Calculated properties

Formula  Space group  Case  Theory  Result  experiment
SrPd2In  R-3m  -  r²SCAN  ε$_2$ at 3 eV excluding the intraband (Drude) term 6.0; ε$_2$ at 5 eV excluding the intraband (Drude) term 3.3  -
zirconium tantalum aluminum carbide ZrTaAlC  P-6m2, #187  -  r²SCAN  mean Bader atomic volume of zirconium 14.1 Å³; mean Bader atomic volume of tantalum 15.4 Å³; mean Bader atomic volume of aluminum 20.7 Å³; mean Bader atomic volume of carbon 12.3 Å³  -
AgSbSeS  R3m, #160  -  r2SCAN+rVV10  average electron effective mass 1.50 m_e  -
Na2Al2Sb3  P21/c  -  r2SCAN+rVV10  electron effective mass m$_e$* along the b direction 0.16 m_e; m$_e$*[100] 0.70 m_e; c-axis electron effective mass 1.6 m_e  -
Rb2Se5  P212121  -  r2SCAN+rVV10  mean Bader charge on rubidium atoms 0.81 e; mean Bader charge on selenium atoms -0.32 e  -
Sc$_6$Ge$_2$SbSe$_3$  C2/m, #12  Sb-121 Moessbauer spectrometry  r²SCAN  isomer shift at Sb nuclei (InSb standard) 1.41 mm/s; quadrupole coupling eQV_zz at the Sb site -0.35 mm/s; principal component of the electric field gradient at the antimony site 0.80 ×10²¹ V/m²; asymmetry parameter of the electric field gradient at Sb 0.41  -
La$_2$SiAt$_2$  P-3m1, #164  -  r2SCAN+rVV10  ΔH$_f$ -1.23 eV/atom  -
Sr2CoReO6  No. 148  -  r2SCAN+U  solar energy absorption of an opaque layer 80 %; luminous transmittance of a 10 nm thick film 69 %; hyperbolic window width 0.00 eV; absorptive part ε$_2$ of the interband dielectric function averaged from 800 to 2500 nm 2.3  -
Y$_2$Rh$_3$Sn$_5$ intermetallic  Cmc2$_1$, #36  -  r²SCAN  rigidity modulus 45.3 GPa; Young's modulus of elasticity 119 GPa; Poisson's ratio 0.32; ρ 8.53 g/cm³; bulk modulus B 109 GPa; universal anisotropic index 0.15  -
AmSF  P4/nmm, #129  -  r²SCAN  site-resolved magnetic moment (Am) 5.68 Bohr magnetons; site-resolved magnetic moment (S) -0.16 Bohr magnetons  -
FeNi$_4$Cu intermetallic  Pmmm, #47  -  r²SCAN  N_3d(E$_F$) of Fe in states/(eV·Fe atom) 0.55; N_3d(E$_F$) of Ni in states/(eV·Ni atom) 1.36; N_3d(E$_F$) of Cu in states/(eV·Cu atom) 0.30  -
Co$_5$NiPt$_6$ intermetallic  Immm, #71  -  r²SCAN  magnitude of the spin contribution to the cobalt magnetic moment in the presence of SOC 2.21 Bohr magnetons; magnitude of the spin contribution to the nickel magnetic moment in the presence of SOC 0.98 Bohr magnetons; magnitude of the spin contribution to the platinum magnetic moment in the presence of SOC 0.39 Bohr magnetons; total spin magnetic moment with spin-orbit coupling 13.64 μB per formula unit  -
Ti$_4$Ru$_5$Al intermetallic  P4/mmm, #123  -  r²SCAN  bulk modulus B 228 GPa  -
NaLiB2N2H10  P-1  -  r²SCAN  mean Bader atomic volume of sodium 9.4 Å³; mean Bader atomic volume of lithium 3.3 Å³; mean Bader atomic volume of boron 2.9 Å³; mean Bader atomic volume of nitrogen 16.5 Å³; mean Bader atomic volume of hydrogen 8.6 Å³  -
C$_{36}$H$_{30}$N$_4$  P-1, #2  -  r2SCAN+rVV10  elastic stiffness constant C$_{44}$ 5.9 GPa; elastic stiffness constant C$_{55}$ 4.3 GPa; elastic stiffness constant C$_{66}$ 5.1 GPa; elastic stiffness constant C$_{14}$ 0.4 GPa; elastic stiffness constant C$_{15}$ -1.8 GPa; elastic stiffness constant C$_{16}$ -2.0 GPa  -
ordered Mg$_{0.5}$Zn$_{1.5}$Pd  C2/c, #15  -  r²SCAN  mean Bader charge on magnesium atoms 1.59 e; mean Bader charge on palladium atoms -0.93 e; mean Bader charge on zinc atoms 0.09 e  -
yttrium magnesium silicide YMgSi  P-62m, #189  -  r²SCAN  reflectance (λ = 450 nm) 51 %; reflectance (λ = 550 nm) 50 %; reflectance (λ = 633 nm) 47 %; reflectance (λ = 650 nm) 46 %  -
K4CaU3S12  Im-3m  -  r2SCAN+rVV10  nearest-neighbour U–S distance 2.43 Å; nearest-neighbour Ca–S distance 2.72 Å; nearest-neighbour K–S distance 3.65 Å  -
Sr2Ge3O8  P21/c  -  r²SCAN  Pugh's ductility index (B/G) 2.07; longitudinal sound velocity v$_L$ 4.61 km s⁻¹; shear wave velocity 2.50 km s⁻¹; mean sound velocity v$_m$ 2.79 km s⁻¹; θ$_D$ 335 K; minimum lattice thermal conductivity 0.87 W m⁻¹ K⁻¹  -
cesium holmium yttrium selenide Cs$_2$HoYSe$_4$  P2/m, #10  -  r2SCAN+rVV10  electron effective mass in a direction tilted 4 degrees from the perpendicular to the ab plane 0.57 m_e; effective electron mass m*$_e$ (⊥ to that direction) 0.44 m_e  -
silver tin antimonide Ag$_3$SnSb  P2$_1$/m, #11  -  r²SCAN  volume-normalized absorption cross section of a small nanosphere in water (400–700 nm) 16 μm²/μm³; volume-normalized absorption cross section of a small nanosphere in water (700–1350 nm) 3.0 μm²/μm³  -
LiTi$_2$CoIr$_2$Al$_2$  P-4m2, #115  -  r²SCAN  Ti 3d electron count per atom (filled states) 2.9; band center ε_3d − E$_F$ of occupied Ti states -2.29 eV; Co 3d electron count per atom (filled states) 7.8; band center ε_3d − E$_F$ of occupied Co states -2.22 eV; Ir 5d electron count per atom (filled states) 8.1; band center ε_5d − E$_F$ of occupied Ir states -3.37 eV  -
AmHP$_4$O$_{12}$  P-1, #2  -  r²SCAN  net magnetization 0.30 T  -
C$_{10}$H$_{14}$B$_2$CdCl$_4$N$_2$O$_4$  P-1, #2  -  r2SCAN+rVV10  effective mass of electrons (11° from the normal to the a–c plane) 2.8 m_e; effective electron mass at 10° to the a direction 4.8 m_e  -
MgIn$_4$Sn$_5$ intermetallic  P4/mmm, #123  -  r²SCAN  reflectance (λ = 450 nm) 87 %; reflectance (λ = 550 nm) 85 %; reflectance (λ = 633 nm) 86 %; reflectance (λ = 650 nm) 86 %  -
CeCuOSe  P4/nmm  -  r²SCAN  site-resolved magnetic moment (Ce) 0.92 Bohr magnetons  -
copper magnesium iron oxide Cu$_3$MgFe$_4$O$_{12}$  Im-3, #204  -  r2SCAN+U  reflectance (λ = 450 nm) 30 %; reflectance (λ = 550 nm) 25 %; reflectance (λ = 633 nm) 27 %; reflectance (λ = 650 nm) 28 %  -
CaRuSb  P4/nmm  -  r²SCAN  bulk modulus B 74 GPa  -
Pd8In2As  Immm  -  r²SCAN  real part of the dielectric function at 633 nm -8.1; ε$_2$ at 633 nm 17  -
thallium nickelate  Pnma, #62  -  r2SCAN+U  atomic volume 10.7 Å³/atom  TlNiO3 (P21/c): volume 10.66 Å³/atom (diffraction)
potassium zinc scandium chloride KZnScCl$_6$  P-31c, #163  -  r2SCAN+rVV10  mean Bader charge on potassium atoms 0.88 e; mean Bader charge on zinc atoms 1.24 e; mean Bader charge on scandium atoms 2.03 e; mean Bader charge on chlorine atoms -0.69 e  -
CaBiMnO5  No. 14  -  r2SCAN+U  magnitude of the spin contribution to the manganese magnetic moment in the presence of SOC 1.54 Bohr magnetons; total spin magnetic moment with spin-orbit coupling 2.00 μB per formula unit  -